Computed values

| compound | symmetry | system | theory | theoretical widest gap in the density of states around EF [eV] | theoretical electronic gap between occupied and empty levels [eV] | experimental value |
|---|---|---|---|---|---|---|
| chalcopyrite ZnSiP2 | I-42d, tetragonal | Pd_{Zn} center, 1 in 8 | HSE06 | 1.250 | 0.000 | ZnSiP2 (chalcopyrite, I-42d): band gap = 2.1 eV (earlier experiments on single crystals) |